DFT results

r2SCAN meta-GGA run on CaGa2Bi2 (P63/mmc, #194) finished: V/N = 30.0 A^3/atom
r2SCAN+D3(BJ) run on 2H-GaS, external pressure of 1 GPa finished: V/N = 20.8 A^3/atom; vs measured: GaS (P63/mmc) at ambient pressure: volume 21.57 Å³/atom (diffraction)
DFT (PBEsol) run on MgCdGe2O4 (Pmm2) finished: V/N = 14.5 A^3/atom
rev-vdW-DF2 run on B2PN (Amm2) finished: V/N = 12.2 A^3/atom
DFT (PBEsol) run on MoMn3Pd12 (P4/mmm, #123) finished: V/N = 14.4 A^3/atom
GFN1-xTB (tight binding) run on ordered W0.5Mo0.5S2 (Cm, #8) (remark: doubtful: it relaxed to a cell whose proportions differ from the given one's by over 8%) finished: V/N = 17.2 A^3/atom
DFT-LDA run on BaCrS2 (P4/nmm), +3% biaxial strain in the (001) plane finished: V/N = 23.3 A^3/atom
SevenNet-l3i5 (machine-learned potential) run on LaTiSbO6 (P312, #149) finished: V/N = 13.9 A^3/atom
DFT-LDA run on ZrW2Se8 (P-3m1, #164) finished: V/N = 26.8 A^3/atom
DFT (PBEsol) run on ordered Mg0.25Cd0.75Se (C2/m, #12), +3% [100] uniaxial strain finished: V/N = 22.2 A^3/atom
PET-MAD-S 1.6 (machine-learned potential) run on Ga5AlN2P4 (P3m1, #156) finished: V/N = 17.1 A^3/atom
vdW-DF3-opt2 run on TaTi2SiC4 (P3m1, #156), biaxial ε_∥ = -4.5%, (10-10) plane finished: V/N = 12.1 A^3/atom
SevenNet-l3i5 (machine-learned potential) run on Cu3AuS2 (R32, #155), +1.5% [0001] uniaxial strain finished: V/N = 19.9 A^3/atom
HSE06+D3 run on C13H16Ru (P212121, #19), external pressure of 8 GPa finished: V/N = 6.6 A^3/atom; vs measured: C13H16Ru (P212121) at ambient pressure: volume 8.90 Å³/atom (150 K, diffraction)
DFT (PBEsol) run on CoIr2Al4 (C2/m, #12) finished: V/N = 14.4 A^3/atom
SevenNet-l3i5 (machine-learned potential) run on CoTi3Cu4 (P4mm, #99) finished: V/N = 13.3 A^3/atom
DFT (PBEsol) run on Pd2AuAgSn4 (P-3m1, #164) finished: V/N = 21.0 A^3/atom
SCC-DFTB (tight binding) run on hexagonal diamond Si (P63/mmc) finished: V/N = 20.4 A^3/atom; vs measured: Si (Fd-3m): volume 20.02 Å³/atom (298 K, diffraction)
r2SCAN meta-GGA run on ZrSn5N8 (R-3m) finished: V/N = 13.3 A^3/atom
r2SCAN+D3(BJ)-ATM run on CO2 (P42/mnm), started as P41212 finished: V/N = 14.1 A^3/atom; vs measured: CO2 (Pa-3): volume 14.82 Å³/atom (150 K, diffraction)
DFT (PBEsol) run on Sb7AlN4P4 (P3m1, #156) finished: V/N = 23.3 A^3/atom
DFT (PBEsol) run on PtPd3Ni4 (Cm, #8), NM calculation finished: V/N = 12.7 A^3/atom
PET-MAD-S 1.6 (machine-learned potential) run on Nb3InN (Cmcm, #63) finished: V/N = 16.1 A^3/atom
DFT-LDA run on MgCdS2 (P3m1) finished: V/N = 23.2 A^3/atom